DFT results

As3 Ga1 In4 P2(100) surface (C2), 18.7 Å thin film / r2SCAN / surface energy σ 0.9 J/m^2
Pt1 Te2 (P6_3mc), 2D sheet, layer count 4 / HISS+SOC / theoretical VBM–CBM gap 0.0 eV [lab value: Pt1 Te2 (layered 1T, P-3m1): band gap 0.5 eV (monolayer, scanning tunneling spectroscopy)]
HfPdAu2 (Pmmn), neutral Hf-on-Au antisite, 32-atom cell, from the pure elements / optPBE-vdW (remark: doubtful: it includes the strain energy of another functional's geometry) / defect formation energy 0.9 eV
Hf2 S8 Ti1 Zr1 (Pm) / HSE06+D3 / mean layer spacing 5.977 Å
ordered GaAs0.875Sb0.125 (Pm), neutral antisite arsenic on the gallium sublattice (As_Ga) (site 4 of 8), 32 atoms per supercell / GW (G₀W₀@HSE06) (remark: doubtful: the step to a band edge, which was taken from another method's bands, may not hold here) / theoretical widest gap in the density of states around EF 0.859 eV / theoretical gap between the highest occupied and lowest unoccupied levels 0.859 eV
ordered TiCl1.5I1.5 (P-62m), substitutional bromine impurity at the iodine site (Br_I), 1 out of 9 / DD-PBE0 / theoretical widest gap in the density of states around EF 1.860 eV / theoretical gap between the highest occupied and lowest unoccupied levels 1.860 eV
Fe4 Ni1 Pt3 (P4/mmm) / HSEsol / theoretical VBM–CBM gap 0.0 eV
Te1 Zn1(100) surface (P4_2/mnm), 7.4 Å thin film / LDA / ionisation energy 5.4 eV [lab value: Te1 Zn1 (cubic): ionisation energy 5.76 eV (298 K, photoelectric threshold)]